{"compound": "D019 Co₃Mo", "system": "rhenium dopant on a molybdenum site, 16.7% Re doping", "method": "LDA", "DOS within ~0.4 eV of EF [states/eV per atom]": 0.992, "net spin magnetic moment per cell [μB]": 0.002, "maximum atom-resolved spin moment [μB]": 0.000}
{"compound": "karrooite (magnesium dititanate)", "system": "tungsten dopant on a magnesium site, site fraction 1/6", "method": "HISS", "remark": "doubtful: differences from other cells or methods may come from unequal k-meshes, smearings or other settings", "maximum atom-resolved spin moment [μB]": 1.040}
{"compound": "Gd2TaNbO8", "space_group": "P2", "method": "HSE06", "theoretical band gap [eV]": 5.11}
{"compound": "Ti₈Zn", "space_group": "I4/mmm", "method": "r2SCAN", "DOS within ~0.2 eV of EF [states/eV per atom]": 1.132}
{"compound": "BaMnFeAs2", "space_group": "I-4m2", "system": "Cu substituting for Mn, 1 in 5", "method": "PBEsol", "remark": "doubtful", "ΔE_sub [eV]": 0.30}
{"compound": "titanium monosulfide (TiS)", "space_group": "I4₁md", "system": "(100) surface plane, 11.2 Å thick", "method": "WC", "remark": "doubtful: it includes the strain energy of another functional's geometry", "E_surf [J/m²]": 2.14}
{"compound": "AsBaCdF", "space_group": "P4/nmm", "method": "LDA", "remark": "doubtful: it includes the strain energy of another functional's geometry", "formation energy [eV per atom]": -1.98}
{"compound": "CuC₄NH₃I", "space_group": "P-1", "method": "r²SCAN+D3(BJ)", "theoretical Eg^dir [eV]": 0.921, "observed": "band gap = 2.28 eV (powder, diffuse reflectance)"}
{"compound": "Hf₆In₂N", "space_group": "P-3m1", "system": "(0001) surface plane, 10.2 Å thick", "method": "r²SCAN+SOC", "E_surf [J/m²]": 1.88}
{"compound": "AlIrMgRh", "space_group": "F-43m", "system": "neutral antisite aluminum on the rhodium sublattice, supercell of 32 atoms", "method": "r2SCAN", "DOS within ~0.4 eV of EF [states/eV per atom]": 0.217}
{"compound": "BaSr8Ca4", "system": "(100) film, about 7 Å thick (on the ordered crystal's own axes), with Na for the outermost Ca", "method": "BLYP", "remark": "doubtful", "DOS within ~0.2 eV of EF [states/eV per atom]": 0.682}
{"compound": "Al₂Ru₃Ti", "space_group": "Cmmm", "system": "(010) surface plane, 19.0 Å thick", "method": "PBEsol", "WF [eV]": 4.76}